DFT results

When a sheet of InGaS2 (bilayer, parallel stacking, S above a hollow site) is calculated with HSE06 hybrid DFT, the computed lowest direct bandgap is 2.432 eV.

When a sheet of WSSe is calculated with DFT-LDA (remark: doubtful), the E_vac − E_CBM is 3.55 eV.

We ran r2SCAN+rVV10 on a sheet of WSe2 (bilayer, one layer rotated by 180°, Se directly above Se) and found that its E_vac − E_CBM is 3.72 eV.

We ran DFT (PBE) on cubic LaAlO3 in Pm-3m and found that its length of lattice vector a is 3.811 Å, its density is 6.418 g/cm^3, its mean nearest-neighbour distance is 2.063 Å and its mean nearest-neighbour (NN) distance of aluminum for a coordination number of 6 is 1.905 Å. In the lab, it shows a = 3.79 Å (E2_1 (perovskite type), listed as cubic, diffraction). In the lab, LaAlO3 (rhombohedral perovskite, R-3c) shows a density of 6.51 g/cm³.

When matlockite-type BaFBr in P4/nmm is calculated with DFT (PBEsol), the reciprocal of the direction-averaged inverse hole effective mass is 1.052 m0.

When Zr2CN in C2/m is calculated with r2SCAN meta-GGA, the density of states within about 0.4 eV of the Fermi energy is 0.242 states/eV per atom.

When a sheet of SnSe2 (bilayer, parallel stacking, Se over Sn) is calculated with PBE+D3(BJ), the E_vac − E_CBM is 5.46 eV.

When WMoSe2S2 in P-6m2 (m/n superlattice, m = 2, n = 2) is calculated with GFN1-xTB (tight binding), the average electron effective mass is 0.59 m0.

When Fe3Ni in P4/mmm is calculated with DFT (PBEsol), the formation energy from the elements is 0.05 eV atom⁻¹.

When TiZrGe in Cmcm is calculated with DFT (PBEsol), the formation energy from the elements is -0.69 eV atom⁻¹.

When PtNiCu in P3m1 is calculated with DFT (PBEsol), the formation energy from the elements is -0.01 eV atom⁻¹.

When ZnSiS3 in Cc is calculated with PET-OMAD-S+D3(BJ) (machine-learned potential), the volume per atom is 19.3 Å^3/atom.

We ran DFT (PBEsol) on B3 AlP and found that its incompressibility is 87 GPa. In experiments on it, the bulk modulus is 95 GPa.

When HfZrW2N4 in P-3m1 (m/n superlattice, m = 2, n = 2) is calculated with DFT (PBE), the formation energy from the elements is -0.77 eV atom⁻¹.

When Bi2ScAlO6 in R3m (m/n superlattice, m = 1, n = 1) is calculated with MACE-MPA-0+D3(BJ) (machine-learned potential), the formation energy from the elements is -2.44 eV atom⁻¹.

When a sheet of BiSbSTe2 (bilayer, one layer rotated by 180°, Te directly above Te) is calculated with RPBE+D3 (remark: doubtful), the E_vac − E_VBM is 4.98 eV.

When Na2GeO3 in Cmc21 is calculated with MACE-MPA-0 (machine-learned potential), the volume per atom is 14.5 Å^3/atom. In the lab, it shows a volume of 13.83 Å³/atom (diffraction).

We ran SCAN on CsTlCl3 in Fm-3m and found that its volume per atom is 34.3 Å^3/atom.

We ran DFT (PBEsol) on Sc2AlGaN4 in P4/mmm (m/n superlattice, m = 1, n = 1) and found that its volume per atom is 10.2 Å^3/atom.

We ran r2SCAN meta-GGA on Cs2AgAuO2 in Amm2 (m/n superlattice, m = 2, n = 2) and found that its volume per atom is 30.3 Å^3/atom.

We ran DFT-LDA on Sn2Ge2SSe3 in Pm (m/n superlattice, m = 2, n = 2) (remark: doubtful: it includes the strain energy of another functional's geometry) and found that its formation energy from the elements is -0.32 eV atom⁻¹.

When HfZrTi2Si2Ge2 in Pm (m/n superlattice, m = 1, n = 1) is calculated with r2SCAN meta-GGA, the computed energy gap is 0.00 eV.

When a sheet of MoS2 is calculated with DFT-LDA, the E_vac − E_CBM is 4.37 eV.

We ran DFT (PBE) on hcp Li and found that its volume per atom is 19.8 Å^3/atom. As measured, it has a volume of 21.34 Å³/atom (78 K, diffraction).